Computed values

[PBE] CrNbC2 [P4/mmm]: N(E) within ~0.2 eV of E_F = 0.486 states/eV per atom, average Fermi velocity = 3.473 10⁵ m/s, spin polarization ratio near the Fermi energy = 40.67 %, largest local magnetic moment (spin contribution) = 2.386 Bohr magnetons
[PBE] Pt6Si2Ge [No. 174]: N(E) within ~0.2 eV of E_F = 0.204 states/eV per atom
[LAK] SnSi2 [I4/mmm]: N(E) within ~0.2 eV of E_F = 0.437 states/eV per atom, average Fermi velocity = 12.75 10⁵ m/s
[PBEsol] ordered Hf0.5Ti0.5C [No. 12], +3.6% biaxial strain parallel to (100): N(E) within ~0.2 eV of E_F = 0.155 states/eV per atom, strain energy per atom = 44.02 meV per atom, half-trace of the in-plane stress tensor (compression negative) = 16.84 GPa
[PBEsol] Zr6FeTe2 [P-62m], +3% uniaxial strain along [1-100], other dimensions held: N(E) within ~0.2 eV of E_F = 0.791 states/eV per atom, strain energy per atom = 11.25 meV per atom
[LDA] TiNbN2 [P-6m2]: N(E) within ~0.2 eV of E_F = 0.455 states/eV per atom, average Fermi velocity = 3.746 10⁵ m/s
[r2SCAN+rVV10] Pb2NbScF6 [No. 38] (remark: doubtful): N(E) within ~0.2 eV of E_F = 0.370 states/eV per atom
[revPBE] Ta2NbSi6 [C222]: N(E) within ~0.2 eV of E_F = 0.371 states/eV per atom
[PBEsol] Zr2CSn MAX phase [P63/mmc], +0.75% biaxial strain in the (0001) plane: N(E) within ~0.2 eV of E_F = 0.390 states/eV per atom, strain energy per atom = 1.334 meV per atom, half-trace of the in-plane stress tensor (compression negative) = 1.798 GPa
[rVV10+SOC] ThGa [Pm-3m]: N(E) within ~0.2 eV of E_F = 1.339 states/eV per atom, average Fermi velocity = 3.993 10⁵ m/s, ΔE relative to Pnma = 160.6 meV per atom
[PBE] PtNi3Al4 [P4/mmm], -4.5% uniaxial strain along [110]: N(E) within ~0.2 eV of E_F = 0.428 states/eV per atom
[PBEsol] SnTiSe4, nanosheet, -0.75% equibiaxial in-plane strain: N(E) within ~0.2 eV of E_F = 0.216 states/eV per atom
[PBE] Li2AuGe [F-43m], at 3 GPa: N(E) within ~0.2 eV of E_F = 0.255 states/eV per atom, average Fermi velocity = 9.863 10⁵ m/s, intraband plasma frequency ω_p (isotropic average) = 6.769 eV, (ρλ)_avg over directions = 10.96 10⁻¹⁶ Ω m²
[r2SCAN] Cu3Zn2Al5 [Cm], +2.4% uniaxial strain along [001]: N(E) within ~0.2 eV of E_F = 0.256 states/eV per atom
[PBEsol] NiPdSi [No. 216]: N(E) within ~0.2 eV of E_F = 0.576 states/eV per atom, average Fermi velocity = 6.996 10⁵ m/s
[PBE] Pb2Pt3TeS [No. 160], uniaxial ε_[0001] = -1.5%, ε_⊥ = 0 (remark: doubtful): N(E) within ~0.2 eV of E_F = 0.272 states/eV per atom
[PBEsol] W2CrCN2 [No. 38], -1% strain applied along the [100] axis: N(E) within ~0.2 eV of E_F = 0.464 states/eV per atom, strain energy per atom = 2.751 meV per atom, uniaxial normal stress (compression negative) = -9.014 GPa
[AM05] δ-tungsten mononitride, -0.75% biaxial strain parallel to (0001): N(E) within ~0.2 eV of E_F = 0.490 states/eV per atom, average Fermi velocity = 7.388 10⁵ m/s, strain energy per atom = 2.638 meV per atom, half-trace of the in-plane stress tensor (compression negative) = -5.103 GPa
[PBE] Sc2BiTiO6 [No. 155], fixed TiYSc2O6 cell (remark: doubtful): N(E) within ~0.2 eV of E_F = 0.279 states/eV per atom, spin polarization ratio near the Fermi energy = 40.02 %
[rSCAN] CuAsTe2 [No. 115]: N(E) within ~0.2 eV of E_F = 0.276 states/eV per atom, average Fermi velocity = 4.232 10⁵ m/s
[PW91] NiCoMn2Sb2 [No. 160], at 12 GPa: N(E) within ~0.2 eV of E_F = 0.317 states/eV per atom, spin polarization ratio near the Fermi energy = 99.74 %, largest local magnetic moment (spin contribution) = 3.297 Bohr magnetons
[LAK] Zr2NbO6 [No. 71], -1.6% biaxial strain parallel to (001): N(E) within ~0.2 eV of E_F = 0.658 states/eV per atom, strain energy per atom = 7.700 meV per atom, half-trace of the in-plane stress tensor (compression negative) = -6.735 GPa
[PW91] In2EuSi2 [No. 99], +2.4% strain applied along the [001] axis (remark: doubtful): N(E) within ~0.2 eV of E_F = 0.120 states/eV per atom, spin polarization ratio near the Fermi energy = -4.08 %
[PBE] TiNiAl4 [Amm2], +4.5% shear strain between [100] and [001]: N(E) within ~0.2 eV of E_F = 0.532 states/eV per atom, strain energy per atom = 7.998 meV per atom, shear stress σ_s = 3.866 GPa
[r2SCAN] Hg2CuSn [Fm-3m], on the lattice of Rh2CuSn: N(E) within ~0.2 eV of E_F = 0.417 states/eV per atom, average Fermi velocity = 11.35 10⁵ m/s
[PBEsol] MoTiC [No. 157]: N(E) within ~0.2 eV of E_F = 0.605 states/eV per atom
[PW91+U] La2CoTiO6 [P4/mmm]: N(E) within ~0.2 eV of E_F = 0.234 states/eV per atom, spin polarization ratio near the Fermi energy = -65.70 %, largest local magnetic moment (spin contribution) = 2.646 Bohr magnetons; vs expt.: La2CoTiO6 (P21/c): ordered moment 2.88 μB (for Co, 1.5 K, neutron powder diffraction)
[LDA] PbGeCTe [No. 156], fixed PbGeCSe cell: N(E) within ~0.2 eV of E_F = 0.227 states/eV per atom, average Fermi velocity = 12.39 10⁵ m/s
[PBE] NbMn2Al [Fm-3m], on the lattice of NbRu2Al: N(E) within ~0.2 eV of E_F = 0.885 states/eV per atom, average Fermi velocity = 1.998 10⁵ m/s, spin polarization ratio near the Fermi energy = -91.84 %, largest local magnetic moment (spin contribution) = 1.294 Bohr magnetons, intraband plasma frequency ω_p (isotropic average) = 2.693 eV, (ρλ)_avg over directions = 15.19 10⁻¹⁶ Ω m²
[PBE] B2 MgY [Pm-3m]: N(E) within ~0.2 eV of E_F = 1.257 states/eV per atom, intraband plasma frequency ω_p (isotropic average) = 3.858 eV, (ρλ)_avg over directions = 11.46 10⁻¹⁶ Ω m²
[PBE+D3(BJ)] ordered MoVSe1.5Te2.5, nanosheet: N(E) within ~0.2 eV of E_F = 0.498 states/eV per atom
[PBEsol] rock-salt hafnium nitride [No. 225]: N(E) within ~0.2 eV of E_F = 0.301 states/eV per atom, average Fermi velocity = 10.96 10⁵ m/s, G_H = 173.1 GPa, aggregate Young's modulus Y (VRH) = 434.1 GPa, C11 = 655.7 GPa, C12 = 112.7 GPa; vs expt.: shear modulus 174 GPa (rock salt), Young's modulus 411 GPa (rock salt), C11 679 GPa (rock salt), C12 119 GPa (rock salt)